First-principles data

Task: estimate the DFT-PBE result for Zr2SiN4 [Imma] (at the lattice parameters of Ge2SiN4).
Answer: DOS within ~0.4 eV of E_F 0.044 states/eV per atom

Q: What does DFT (r2SCAN) give for Ti5Hf3Si8 [Pmm2] (at p = 20 GPa)?
A: The a-axis lattice constant is 3.633 angstrom, the lattice constant b is 7.520 angstrom, the length of lattice vector c is 8.052 angstrom, the theoretical density is 7.544 g/cc, the average nearest-neighbor distance is 2.603 angstrom and the shortest Hf nearest-neighbour distance is 2.624 angstrom.

Q: What does DFT-PBE give for ZnSiN2 [P3m1] ((0001) plane strained biaxially by +2.25%, remaining dimensions unchanged)?
A: The lowest ω_opt(Γ) (< 0 if imaginary) is 167.3 cm-1.

Q: What does DFT-PBE give for a 2D form of SnTiSe4?
A: The a-axis lattice constant is 3.643 angstrom, the lattice constant b is 6.623 angstrom, the average nearest-neighbor distance is 2.614 angstrom, the z_max − z_min of the atomic positions is 3.161 angstrom, the shortest Sn nearest-neighbour distance is 2.719 angstrom and the longest Sn bond length in the first coordination shell is 2.770 angstrom.

Q: What does PET-MAD-S 1.6 (machine-learned potential) give for Al6PAs5 [Cm]?
A: The volume is 22.5 A^3/atom.

Task: estimate the WC result for ScNi [Pm-3m] ((001) in-plane biaxial strain of -3%).
Answer: Fermi-surface average of v_F 5.959 10⁵ m/s

Task: estimate the vdW-DF-cx result for 2H-WSe2 (uniaxial [1-100] strain of +1.6%).
Answer: volume 20.4 A^3/atom
As measured, unstrained WSe2 (P63/mmc) has a volume of 20.15 Å³/atom (diffraction).

Q: What does PBE+D3 give for Mg3Zn5S4Se4 [Pm] (+0.75% uniaxial strain along [010])?
A: The effective mass of electrons is 0.16 m0.

Q: What does Stillinger-Weber (force field) give for Hg5S2Se2Te [Imm2] (Imm2 order with 29% unlike pairs)?
A: The volume is 27.9 A^3/atom.

Task: estimate the DFT-PBE result for Nb2Hg2O7 [Fd-3m] ((001) in-plane biaxial strain of +1%) (remark: doubtful: it includes the strain energy of another functional's geometry).
Answer: E(ε) − E(0) -3.428 meV per atom

Q: What does PET-MAD-S 1.6 (machine-learned potential) give for Hg2AsBr [P3m1] (remark: without LO-TO splitting)?
A: The top zone-centre optical mode is 201 cm-1.

Q: What does SevenNet-l3i5 (machine-learned potential) give for CoW3Ge2Si6 [C2/m]?
A: The polycrystalline shear modulus in the Voigt-Reuss-Hill approximation is 82.38 GPa, the VRH Young's modulus is 219.7 GPa, the VRH Poisson's ratio is 0.334, the aggregate compressional wave velocity V_P is 5.958 km s⁻¹, the transverse sound velocity v_t of the polycrystalline aggregate is 2.977 km s⁻¹ and the Debye temperature from elastic constants is 414.9 K.

Q: What does DFT (LDA) give for ZrGa2-type Al2Ti (uniaxial [010] strain of +1%)?
A: The DOS within ~0.2 eV of E_F is 0.436 states/eV per atom, the E(ε) − E(0) is 0.827 meV per atom and the axial stress under uniaxial loading (tensile positive) is 1.954 GPa.

Q: What does AM05 give for Al6Pt6W [Cm] ((001) plane strained biaxially by -3%, remaining dimensions unchanged)?
A: The DOS within ~0.4 eV of E_F is 0.387 states/eV per atom.

Q: What does GW (G0W0@PBE) give for Mo2SSe2Te [Pm] (-3% uniaxial strain along [010], other dimensions held)?
A: The theoretical electronic band gap is 1.02 eV.

Task: estimate the DFT-PBEsol result for chalcopyrite GaAgS2.
Answer: theoretical minimum direct band gap 0.954 eV
In experiments on it, the band gap is 2.6 eV (chalcopyrite, direct, approximate).

Task: estimate the PET-OMat-S (machine-learned potential) result for Ag3Co3Fe2 [P4mm].
Answer: formation energy from the elements 0.23 eV/atom

Task: estimate the r2SCAN+rVV10 result for Sn2SeTe3 [P3m1].
Answer: DOS within ~0.2 eV of E_F 0.493 states/eV per atom

Task: estimate the SevenNet-0+D3(BJ) (machine-learned potential) result for AlGa3In2Sb6 [P3m1].
Answer: volume 30.8 A^3/atom

Task: estimate the MACE-MPA-0 (machine-learned potential) result for MoSiC2 [P6_3mc] ((0001) in-plane biaxial strain of +1%).
Answer: volume 11.8 A^3/atom

Task: estimate the PBE+U result for Ru4GdSb12 [Im-3].
Answer: volume 24.3 A^3/atom

Q: What does DFT-PBEsol give for Ag2PbZrS4 [C2/m]?
A: The ⟨d_NN⟩ (Zr site, 6-fold coordination) is 2.588 angstrom.

Q: What does MACE-MPA-0 (machine-learned potential) give for Ru2LaKO6 [Imm2]?
A: The volume is 12.5 A^3/atom.

Q: What does DFT (r2SCAN) give for SnGeSi2O8 [C2]?
A: The theoretical minimum direct band gap is 3.922 eV.